DFT results

Experiment gives unstrained BAs (cubic (zinc blende), F-43m) a band gap of 1.82 eV (single crystal, 300 K, UV-visible absorption). With r²SCAN+rVV10, we obtain for cubic BAs (F-43m) (+2.25% shear strain between [110] and [001]) a calculated band gap of 1.22 eV.

With HISS+SOC, we obtain for orthorhombic Ti₂WMoS₂Se₆ (Pmm2, orthorhombic) ((010) biaxial strain, ε∥ = +2%, ε⊥ = 0) a calculated band gap of 0.00 eV.